Calculated properties

| Compound | Symmetry | Case | Functional | Remark | Result | experiment |
|---|---|---|---|---|---|---|
| hexagonal gallium(III) sulfide | - | +2% biaxial strain in the (11-20) plane, other dimensions held | HSEsol | - | calculated Eg^dir 2.728 eV | unstrained Ga2S3 (monoclinic, Cc): band gap = 3.05 eV (single crystal, 300 K, thermoreflectance) |
| LuCo2Ge2 | I4/mmm | +1.5% uniaxial strain along [001] | DFT-HSE06 | - | lowest optical phonon frequency at Γ (imaginary shown as negative) 105.7 cm⁻¹ | - |
| In3Al2P5 | I-4m2 | -2% biaxial strain in the (001) plane | DFT-PBEsol | - | volume per atom 22.8 Å³/atom | - |
| Rh3Al | I4/mmm | - | SCAN | doubtful: it includes the strain energy of another functional's geometry | formation energy -0.58 eV per atom | - |
| HfW2N2 | Immm | - | DFT-HSE06 | - | formation energy -0.51 eV per atom | - |
| CdHgSe2 | P4/mmm | - | DFT-r2SCAN | - | near-Fermi-level density of states (DOS, window half-width ≈ 0.4 eV) 0.270 states/eV per atom; largest normal-mode wavenumber at the simulation cell's Brillouin-zone center 163.6 cm⁻¹ | - |
| Ti3Nb2AlRu6 | C2/m | - | BLYP | doubtful: it includes the strain energy of another functional's geometry | formation energy -0.61 eV per atom | - |
| TiSiS4 | I41/amd | - | DFT-PBEsol | - | volume per atom 18.8 Å³/atom | - |
| HfSnSi2CGe3 | Cm | - | PET-MAD-S 1.6 (machine-learned potential) | without LO-TO splitting | highest phonon wavenumber at q = 0 (without LO–TO splitting) 717 cm⁻¹ | - |
| gamma-nickel orthosilicate | - | -0.8% biaxial strain in the (110) plane | DFT-PBEsol | - | max. atomic spin moment ms 1.577 μB; energy relative to the unstrained structure 1.286 meV/atom; mean in-plane stress (negative in compression) -2.810 GPa | unstrained Ni2SiO4 (Pnma): ordered moment = 2.03 μB (for Ni, 2 K, neutron powder diffraction) |
| Ru6Zn2Si3Ge | I4mm | - | vdW-DF-cx | doubtful: it includes the strain energy of another functional's geometry | E_mix (ref. Ru3ZnSi2 and Ru3ZnGe2, both P4/mmm) 9.563 meV/atom | - |
| MoPt | Pmma | +3.6% shear strain between [010] and [001] | DFT-r2SCAN | - | lowest optical phonon frequency at Γ (imaginary shown as negative) 91.82 cm⁻¹ | - |